Compound	Symmetry	Case	Theory	Enthalpy of formation [eV per atom]	experimental value
YP3O9 (yttrium metaphosphate)	C2221, orthorhombic	-	r2SCAN0	-2.8	-
As1 Ba1 Ge1 Mn2	P4/mmm, tetragonal	-	r²SCAN	-0.7	-
RbBrF4 (rubidium tetrafluorobromate)	Amm2, orthorhombic	-	r²SCAN	-1.7	-
Mn5Cl12 (manganese chloride)	P-1, triclinic	-	r2SCAN+U	-1.4	-
Sr2CoWO6 (strontium cobalt tungstate)	C2/m, monoclinic	-	r2SCAN+U	-2.6	-
AgCd2InSe4 (silver cadmium indium selenide)	I-42m, tetragonal	-	r2SCAN+rVV10	-0.6	-
FeAsO4 (ferric arsenate)	Cmcm, orthorhombic	-	r2SCANh	-1.5	FeAsO4 (P21/c): formation enthalpy -899 kJ/mol (298.15 K, calorimetry)
Ba4Fe3O7 (barium iron oxide)	Immm, orthorhombic	-	r2SCAN+U	-2.3	-
S1 Sb1 U1	P4/nmm, tetragonal	-	r2SCAN+rVV10	-1.3	-
Br2 Gd2 Se1	R-3m, rhombohedral	-	r2SCAN+rVV10	-2.0	-
AsI3	P212121	-	r2SCAN+D4	-0.2	AsI3 (R-3): formation enthalpy -57.32 kJ/mol (298 K)
intermetallic CeNi2Sn2	P4/nmm, tetragonal	-	r²SCAN	-0.5	-
4H-cadmium iodide	-	-	r2SCAN+rVV10	-0.7	CdI2 (phase not stated): formation enthalpy -48 kcal/mol (298 K)
LiMnPO4	Cc	-	r2SCAN+U	-2.5	-
K2GdCuMo2O10	P-1	-	HSE06	-2.1	-
TbRu2Ge2 (terbium ruthenium germanide)	I4/mmm, tetragonal	-	PBE	-0.6	-
Mn3O(CN2)2	R3m	-	r²SCAN	-0.6	-
Ra2TiTcO6 (radium titanium technetium oxide)	Amm2, orthorhombic	-	r2SCAN+U	-2.8	-
S1 Se1 Tl2	Fmmm, orthorhombic	-	r2SCAN+rVV10	-0.3	-
Hg2PdI6	P-1	-	optB86b-vdW	-0.2	-
intermetallic Cu3AgZn4	Im-3m, cubic	-	r²SCAN	0.0	-
Th2Os3Ir3Si4 (thorium osmium iridium silicide)	P6/mmm, hexagonal	spin-paired calculation	r²SCAN	-0.8	-
NpIr2Si2 (neptunium iridium silicide)	I4/mmm, tetragonal	-	PBE	-0.8	-
Sc2MgZn2	P4/mbm	-	PBE	-0.3	-
intermetallic Hf3Ir2Pt13Sn2	P2/m, monoclinic	-	PBE	-0.8	-
Mg2ScRuO6 (magnesium scandium ruthenium oxide)	C2, monoclinic	-	r²SCAN	-2.5	-
NaVW2O8 (sodium vanadium tungsten oxide)	P2, monoclinic	-	PBEsol	-2.2	-
Co1 Cr1 O5 P1	P4122, tetragonal	-	r2SCAN+U	-2.2	-
LiMgPtSb (lithium magnesium platinum antimonide)	F-43m, cubic	-	PBE	-0.4	-
Sr2HfSnN4 (strontium hafnium tin nitride)	R-3m, rhombohedral	-	r²SCAN	-1.0	-
Hf4Os6IrGe6 (hafnium osmium iridium germanide)	Im-3m, cubic	-	r²SCAN	-0.5	-
HfTiMn4Rh6	C2/m	-	PBE	-0.5	-